CsKO in P2₁3 by HSE06 → calculated smallest valence-to-conduction band separation at the same k-point 2.64 eV, calculated band gap in the presence of spin-orbit coupling 2.63 eV
delafossite silver gallium oxide in R3̄m by HSE06+D3 → calculated smallest valence-to-conduction band separation at the same k-point 3.59 eV, calculated band gap in the presence of spin-orbit coupling 2.10 eV, crystallographic density Dx 7.43 g/cm³, decomposition energy (negative if stable) -44 meV atom⁻¹; vs observed: band gap 2.38 eV (α, delafossite); AgGaO2 (Pna21): band gap 2.2 eV (powder)
Cd₉Te₇Se₂ in F222 by HSE06 → calculated smallest valence-to-conduction band separation at the same k-point 1.47 eV
N2O in Pnma by HSE06 → calculated smallest valence-to-conduction band separation at the same k-point 7.59 eV
HoPdSb in F-43m by HSE06 (remark: 4f levels left out) → calculated smallest valence-to-conduction band separation at the same k-point 1.31 eV, calculated band gap in the presence of spin-orbit coupling 0.37 eV
Na3Sr2TaO6 in Fddd by r2SCAN → calculated smallest valence-to-conduction band separation at the same k-point 4.53 eV
NaLiGd₂Si₄N₈ in Pca2₁ by HSE06 → calculated smallest valence-to-conduction band separation at the same k-point 4.68 eV, crystallographic density Dx 5.15 g/cm³, decomposition energy (negative if stable) 29 meV atom⁻¹
Bi₂AlRhO₆ in R3 by HSE06 → calculated smallest valence-to-conduction band separation at the same k-point 3.06 eV, crystallographic density Dx 9.11 g/cm³, decomposition energy (negative if stable) 81 meV atom⁻¹
Nd₂Cu₂O₅ in Pbam by HSE06 (remark: 4f levels left out) → calculated smallest valence-to-conduction band separation at the same k-point 3.34 eV
Mg₄N₂Se in Fd3̄m by HSE06 → calculated smallest valence-to-conduction band separation at the same k-point 3.28 eV, calculated band gap in the presence of spin-orbit coupling 3.25 eV
Zr₂SnO₆ in P4₂/mnm by HSE06 → calculated smallest valence-to-conduction band separation at the same k-point 4.34 eV
LiNiVO4 in P4122 by HSE06 → calculated smallest valence-to-conduction band separation at the same k-point 3.99 eV
CsIn9As8Te2 in I-4m2 by HSE06 → calculated smallest valence-to-conduction band separation at the same k-point 0.48 eV, calculated band gap in the presence of spin-orbit coupling 0.40 eV
CdZn₃Te₄ in I4̄2m by HSE06 → calculated smallest valence-to-conduction band separation at the same k-point 1.99 eV, calculated band gap in the presence of spin-orbit coupling 1.69 eV
K₃Cu₂GeP₃ in Cmcm by HSE06 → calculated smallest valence-to-conduction band separation at the same k-point 0.36 eV, calculated band gap in the presence of spin-orbit coupling 0.33 eV
BaZn₄S₅ in P2₁3 by HSE06 → calculated smallest valence-to-conduction band separation at the same k-point 3.14 eV